YSc2AlN4 [P2/m]; PET-MAD-S 1.6+D3(BJ) (machine-learned potential) (remark: without LO-TO splitting); highest phonon wavenumber at q = 0 (without LO–TO splitting): 704 cm⁻¹
LiAg2Al [P4/mmm], biaxial ε∥ = +1.5%, (001) plane; MACE-MPA-0 (machine-learned potential) (remark: without LO-TO splitting); highest phonon wavenumber at q = 0 (without LO–TO splitting): 326 cm⁻¹
LiMg [P-6m2], biaxial ε∥ = +0.75%, (10-10) plane; MEAM (force field) (remark: without LO-TO splitting); highest phonon wavenumber at q = 0 (without LO–TO splitting): 222 cm⁻¹
RbYS2 [R-3m]; DFT (PBEsol) (remark: without LO-TO splitting); highest phonon wavenumber at q = 0 (without LO–TO splitting): 269 cm⁻¹
LaF3 [Pnma]; DFT (PBE) (remark: without LO-TO splitting); highest phonon wavenumber at q = 0 (without LO–TO splitting): 432 cm⁻¹
TiGa [P4/nmm]; DFT (r2SCAN) (remark: without LO-TO splitting); highest phonon wavenumber at q = 0 (without LO–TO splitting): 230 cm⁻¹
Nb2O5 (niobia) [Pmmn], uniaxially strained by -1% along [001]; DFT (PBEsol) (remark: without LO-TO splitting); highest phonon wavenumber at q = 0 (without LO–TO splitting): 965 cm⁻¹; vs experiment: unstrained Nb2O5 (H, P2/m): highest zone-centre phonon 995 cm⁻¹ (298 K)
ordered In0.75Ga0.25P0.25Sb0.75 [Pmm2]; MACE-MPA-0 (machine-learned potential) (remark: without LO-TO splitting); highest phonon wavenumber at q = 0 (without LO–TO splitting): 278 cm⁻¹
RuPdSi4 [R-3m]; PET-OMat-S (machine-learned potential) (remark: without LO-TO splitting); highest phonon wavenumber at q = 0 (without LO–TO splitting): 340 cm⁻¹
PbGeSSe [R3m]; DFT (PBE) (remark: without LO-TO splitting); highest phonon wavenumber at q = 0 (without LO–TO splitting): 199 cm⁻¹
Hf3Zr2Se10 [P-3m1], +1% biaxial strain in the (0001) plane; PBE+D3(BJ) (remark: without LO-TO splitting); highest phonon wavenumber at q = 0 (without LO–TO splitting): 257 cm⁻¹
La2MnTiO6 [Fm-3m]; PET-OMat-S (machine-learned potential) (remark: without LO-TO splitting); highest phonon wavenumber at q = 0 (without LO–TO splitting): 795 cm⁻¹
trigonal tellurium [P3121], uniaxially strained by +3% along [1-100]; SevenNet-l3i5+D3(BJ) (machine-learned potential) (remark: without LO-TO splitting); highest phonon wavenumber at q = 0 (without LO–TO splitting): 103 cm⁻¹; vs experiment: unstrained Te (P3121): highest zone-centre phonon 141.2 cm⁻¹ (powder, Raman)
rock-salt SnP [Fm-3m]; PBE+D3(BJ) (remark: without LO-TO splitting); highest phonon wavenumber at q = 0 (without LO–TO splitting): 136 cm⁻¹
HfSi5C3Ge3 [P3m1]; MACE-MPA-0 (machine-learned potential) (remark: without LO-TO splitting); highest phonon wavenumber at q = 0 (without LO–TO splitting): 807 cm⁻¹
ordered HgSe0.25Te0.75 [P-4m2]; DFT (PBEsol) (remark: without LO-TO splitting); highest phonon wavenumber at q = 0 (without LO–TO splitting): 148 cm⁻¹